DFT results

MgCo3Al2 (space group P4/mmm), (110) surface, 4.0 Å film by r2SCAN meta-GGA → WF 4.0 eV
ceria (CeO2), (110) slab, slab thickness = 9.5 Å by HISS → E_vac − E_VBM 6.1 eV [experimental value: CeO2 (Fm-3m): ionisation energy = 7.55 eV (film, (111) face, photoelectron spectroscopy)]
CaHOF(100) slab (space group Pmn2_1, #31), slab thickness = 10.6 Å by PET-OMAD-S (machine-learned potential) → specific surface energy 0.8 J/m²
magnesium platinum silver oxide (Mg2PtAg3O6), (010)-cut slab, film thickness ca. 14 Å, Miller–Bravais indices {11-20} in the underlying hexagonal lattice by r2SCAN meta-GGA → electronic density of states near the Fermi level (within about 0.2 eV) 0.533 states/eV per atom
HfMoN (space group P4/nmm), (110) surface, 9.0 Å film by r2SCAN meta-GGA → calculated band gap Eg 0.0 eV
Co5InRhNi (space group Pm) by DFT (PBEsol) → mass density 9.759 g cm⁻³, mean NN distance 2.450 angstrom, lattice constant a 4.387 angstrom, b-axis length 2.682 angstrom, length of lattice vector c 16.54 angstrom, lattice angle β of the conventional cell 92.67 deg
Bi2InS4Cl (space group C2/m), (010) surface, 5.8 Å film by HSE06 hybrid DFT → calculated minimum direct band gap 2.250 eV
manganese orthogermanate (Mn2GeO4) (space group Pbam, #55), (010) slab, slab thickness = 13.9 Å by DFT (PBEsol) (remark: not the ground state) → electronic density of states near the Fermi level (within about 0.2 eV) 0.165 states/eV per atom, degree of spin polarisation around EF 60.30 %